First-principles data

PBE+D3 gives Hg4S2SeTe in No. 156 (remark: doubtful: it includes the strain energy of another functional's geometry) a formation energy from the elements of -0.16 eV per atom.

MACE-MPA-0 (machine-learned potential) predicts that NiPd3Ge4 in Pm has a formation energy from the elements of -0.40 eV per atom.

PET-MAD-S 1.6 (machine-learned potential) gives C3Si5 in R3m a formation energy from the elements of 0.20 eV per atom.

PBEsol predicts that Ti2Mo2CN in No. 65 has a formation energy from the elements of -0.78 eV per atom.

PBEsol gives PtCu in No. 221 (remark: doubtful: it includes the strain energy of another functional's geometry) a formation energy from the elements of -0.07 eV per atom.

r²SCAN+D3(BJ) gives Ga4Te2SeS in No. 156 a formation energy from the elements of -0.53 eV per atom.

PBE gives Ta2RuIrO8 in No. 65 a formation energy from the elements of -1.85 eV per atom.

LAK gives PbSi4CGe4 in No. 160 (remark: doubtful: it includes the strain energy of another functional's geometry) a formation energy from the elements of 0.44 eV per atom.

PBE+U gives MnB2O4 in C2/c a formation energy from the elements of -2.61 eV per atom.

LDA predicts that PbZn3Se2Te2 in No. 6 (remark: doubtful: it includes the strain energy of another functional's geometry) has a formation energy from the elements of -0.36 eV per atom.

PBE+U gives Ag2VO3F in C2/c a formation energy from the elements of -1.60 eV per atom.

SevenNet-0 (machine-learned potential) gives ordered Mo0.875W0.125 in No. 229 a formation energy from the elements of -0.01 eV per atom.

SevenNet-0 (machine-learned potential) gives IrNi3Si8 in No. 65 a formation energy from the elements of -0.40 eV per atom.

PBEsol predicts that B2NP in No. 115 has a formation energy from the elements of -0.52 eV per atom.

WC predicts that CuAlSe2 in No. 38 (remark: doubtful: it includes the strain energy of another functional's geometry) has a formation energy from the elements of -0.36 eV per atom.

PBEsol predicts that Ti2NbVSi8 in No. 21 has a formation energy from the elements of -0.65 eV per atom.

LDA predicts that Ba2OsGaO6 in No. 225 (remark: not the ground state; doubtful: it includes the strain energy of another functional's geometry) has a formation energy from the elements of -2.33 eV per atom.

r²SCAN+rVV10 gives CoPt in No. 221 a formation energy from the elements of -0.04 eV per atom. Experimentally, CoPt (P4/mmm) has a formation enthalpy of -26.8 kJ/mol, or -0.139 eV/atom (ordered).

r²SCAN+SOC gives B4N3Sb in C2/m (remark: doubtful: it includes the strain energy of another functional's geometry) a formation energy from the elements of -0.70 eV per atom.

r2SCAN predicts that Pb2ZrTiO6 in Pmm2 (remark: doubtful: it includes the strain energy of another functional's geometry) has a formation energy from the elements of -2.66 eV per atom.

PBE gives Ga3P2As in No. 156 a formation energy from the elements of -0.41 eV per atom.

r2SCAN predicts that CuPt-ordered Ga2AsSb in R3m (remark: doubtful: it includes the strain energy of another functional's geometry) has a formation energy from the elements of -0.30 eV per atom.

PBEsol predicts that Fe6SnGe2Si3 in No. 156 has a formation energy from the elements of -0.27 eV per atom.

PET-MAD-S 1.6 (machine-learned potential) predicts that RbPb2PBr2 in No. 187 has a formation energy from the elements of -0.97 eV per atom.

LDA gives FeNbS2Te2 in P-6m2 (remark: doubtful) a formation energy from the elements of -0.39 eV per atom.

PET-OMat-S (machine-learned potential) predicts that RuIr3Sn4 in R3 has a formation energy from the elements of -0.08 eV per atom.

AM05 predicts that InBN2 in No. 156 has a formation energy from the elements of -0.04 eV per atom.

MACE-MPA-0 (machine-learned potential) predicts that In3Pb2 in No. 12 (remark: doubtful) has a formation energy from the elements of 0.01 eV per atom. Measurements on In0.6Pb0.4 (alloy, Fm-3m) find a formation enthalpy of 1.255 kJ/mol, or 0.01301 eV/atom (315 K, liquid tin solution calorimetry).

r2SCAN predicts that Pb2TiMoO6 in Fm-3m (remark: doubtful: it includes the strain energy of another functional's geometry) has a formation energy from the elements of -2.14 eV per atom.

PBEsol predicts that In3Al3P4As2 in No. 8 (remark: doubtful: it includes the strain energy of another functional's geometry) has a formation energy from the elements of -0.32 eV per atom.

PBE+D3(BJ) predicts that K2Al2SSe3 in No. 156 has a formation energy from the elements of -0.89 eV per atom.

PET-MAD-S 1.6 (machine-learned potential) predicts that ordered In0.5Ga0.5P in No. 156 (P3m1 order with 38% unlike pairs) has a formation energy from the elements of -0.40 eV per atom.